DFT results

magnesium aluminum oxide MgAl$_{10}$O$_{16}$ (space group Cm, #8) by a fit to the RPA's screening (on r2SCAN's bands) -> range-separation parameter μ 1.46 Å⁻¹
tantalum ditelluride (TaTe$_2$) (space group P6$_3$/mmc, #194), (0001) surface plane by LDA -> surface energy per unit area 0.2 J/m2
Sc$_4$HfCo$_5$ intermetallic (space group P4/mmm, #123), ion: H, by: interstitial, directions: 1 by r2SCAN (on a learned potential's structures, which DFT didn't relax again where its forces were small, with any size correction from that potential's own relaxations) -> migration energy E$_m$ of H_i along the easiest route 0.84 eV
stannite Cu$_2$ZnSiTe$_4$, (001) surface plane by r²SCAN (remark: may be polar) -> surface energy per unit area 0.9 J/m2
Sr7Ag3 (space group P63mc), (10-12) surface by r²SCAN -> surface energy per unit area 0.5 J/m2
beta-thorium disilicide, (21$\bar{3}$0) surface plane by r²SCAN -> E$_{vac}$ − E$_F$ 3.9 eV
tetragonal Hg4TeSeS2 (space group I-42m, no. 121) by r2SCAN+rVV10 -> atomic volume 29 Å³/atom
Na15Ge4 (space group I-43d), (110) surface by RPBE -> RPBE E$_{ads}$(NH$_3$, molecular) -0.47 eV
orthorhombic CaTiO3 (space group Pnma) by HSE -> calculated smallest direct gap 3.93 eV [experiment: smallest direct gap 3.5 eV (orthorhombic perovskite, Gamma-Gamma, approximate)]
scheelite-type CaMoO4 (space group I41/a) by HSE -> calculated smallest direct gap 5.07 eV, calculated fundamental gap including spin–orbit effects 5.06 eV, crystal density 4.22 g/cm^3, energy above the lowest-energy combination of other phases -148 meV/atom [experiment: band gap 3.87 eV (powder, optical band gap), band gap 4.5 eV (tetragonal scheelite, single crystal, optical absorption), density 4.28 g/cm³ (scheelite)]
magnesium vanadium oxide MgV$_3$O$_9$ (space group C2/c, #15) by r2SCAN+U -> formation energy -2.3 eV atom⁻¹
C$_5$H$_3$NI$_2$ (space group Fmm2, #42) by r2SCAN+rVV10 -> shear elastic modulus 5 GPa, Young's modulus of elasticity 13 GPa
La$_2$Zn$_5$Al intermetallic (space group Cmcm, #63) by r2SCAN+rVV10 -> atomic volume 21 Å³/atom
magnesium mercury selenide Mg$_2$HgSe$_3$ (space group Cc, #9) by r²SCAN -> atomic volume 27 Å³/atom
barium molybdenum phosphide Ba$_{15}$MoP$_{48}$ (space group P1, #1) by r2SCAN+rVV10 (remark: the magnetic order is undecided) -> maximum atomic magnetic moment μ$_{max}$ 1.19 μB, saturation magnetic polarisation J$_s$ 0.01 T, energy by which FM order is favored over the best competing order 0.0 meV per magnetic atom
strontium magnesium copper phosphide Sr$_7$Mg$_{16}$CuP$_{16}$ (space group Cm, #8) by r2SCANh -> atomic volume 23 Å³/atom
barium tin sulfide BaSn$_3$S$_4$ (space group Cm, #8) by DD-r2SCANH with spin-orbit coupling -> calculated bandgap energy 1.8 eV
copper titanium niobium oxide CuTi$_5$Nb$_{18}$O$_{36}$ (space group P1, #1) by r2SCAN+U (remark: the magnetic order is undecided) -> maximum atomic magnetic moment μ$_{max}$ 0.20 μB, saturation magnetic polarisation J$_s$ 0.02 T, magnitude of the spin polarization at the Fermi level 26 %, energy by which FM order is favored over the best competing order 0.0 meV per magnetic atom
Hf$_2$ZrFe$_9$ intermetallic (space group R$\bar{3}$m, #166), (11$\bar{2}$3) surface plane by r²SCAN -> surface energy per unit area 2.6 J/m2
copper silicide CuSi (space group Immm, #71), (110) surface plane by r²SCAN -> E$_{vac}$ − E$_F$ 4.8 eV
lead lanthanum telluride PbLa$_3$Te$_2$ (space group Immm, #71) by r²SCAN -> crystal density 6.90 g/cm^3, energy above the lowest-energy combination of other phases -10 meV/atom, crystal binding energy relative to isolated atoms 4.76 eV atom⁻¹, N(E$_F$) 0.38 per eV per atom
MgCdGe$_2$P$_4$ (space group I$\bar{4}$, #82), Na$_\text{Mg}$ by the study of a defect (r2SCAN, against HSE06's band edges, with one trapped carrier's self-interaction removed) -> defect formation energy at mid-gap under the most favorable growth conditions 1.10 eV, E$_{form}$ (lowest-energy defect site, midgap E$_F$, growth conditions favouring the defect) 1.10 eV
Li2AgF4 (space group C2/c) by r²SCAN -> atomic volume 11 Å³/atom
silver chromium diselenide (AgCrSe$_2$) (space group R3m, #160) by HSE -> calculated bandgap energy 1.2 eV [experiment: band gap 0.5 eV (ordered layered phase, single crystal, optical conductivity from reflectivity)]